| compound | symmetry | theory | atomic volume [A^3/atom] | measured |
|---|---|---|---|---|
| cubic Sr2AgGe | #225 | r2SCAN | 29 | - |
| monoclinic Na5AgS3 | #15 | r2SCAN | 22 | - |
| KZnBi | P63/mmc | r²SCAN+rVV10 | 33 | - |
| CdPdNpO6 | P-31c | r2SCAN | 13 | - |
| triclinic CuTeF6 | #2 | r2SCAN | 14 | - |
| monoclinic LiSr2B5O10 | #11 | r2SCAN | 11 | - |
| orthorhombic Sr5Ga9 | #63 | r2SCAN | 24 | - |
| tetragonal BaPm2PtO5 | #127 | r2SCAN | 15 | - |
| C3H6N8 | P-1 | r²SCAN+rVV10 | 8 | volume 8.57 Å³/atom (150 K, diffraction) |
| Sc3ZnC4 | Immm | r2SCAN | 12 | - |
| trigonal Li14Tc2N9 | #147 | r2SCAN | 10 | - |
| orthorhombic SrCaMg4Pt2 | #38 | r2SCAN | 24 | - |
| monoclinic Ba2La3Te6 | #12 | r²SCAN+rVV10 | 41 | - |
| trigonal BaPt(AsO4)2 | #147 | r2SCAN | 14 | - |
| orthorhombic Y3Mn2Ga9 | #71 | r2SCAN | 18 | - |
| tetragonal RbBiF6 | #132 | r2SCAN | 19 | RbBiF6 (R-3): volume 16.93 Å³/atom (diffraction) |